DFT results

According to GLLB-SC, ordered Mo0.5W0.5S2 (P-6m2) (+1.6% (0001) biaxial strain) has a computed energy gap of 0.97 eV. In experiments on unstrained Mo0.5W0.5S2 (alloy, P63/mmc), the band gap is 1.4 eV (photoluminescence at ambient conditions).

According to PBE+D3(BJ), In2AlN3 (Cmc2_1) (+3% (001) biaxial strain) has a computed energy gap of 0.46 eV.

According to HSEsol, a sheet of SnPtS2Se2 has a computed energy gap of 1.67 eV.

At the PBEsol+SOC level, a sheet of HgSiCSe (both in-plane lattice constants changed by +3%) shows a computed energy gap of 0.00 eV.